* BiSb3O8 (C2), (001) biaxial strain, ε = +3%: DFT (r2SCAN) longest O–X distance (X = first-shell neighbor) 2.219 Å, strain along the (001) plane normal -2.295 %
* Mn (R-3m), (0001) biaxial strain, ε = +1%: MEAM (force field) lowest optical phonon frequency at Γ (imaginary shown as negative) 77.97 1/cm
* γ-P3N5, pressurized to 4 GPa: DFT (r2SCAN) atomic volume 9.0 A^3/atom; vs lab value: P3N5 (Imm2) at ambient pressure: volume = 9.25 Å³/atom (diffraction)
* PbSi7C2Ge6 (Imm2), -0.8% [001] uniaxial strain: hybrid DFT (HSE06) density of states within about 0.4 eV of the Fermi energy 0.152 states/eV per atom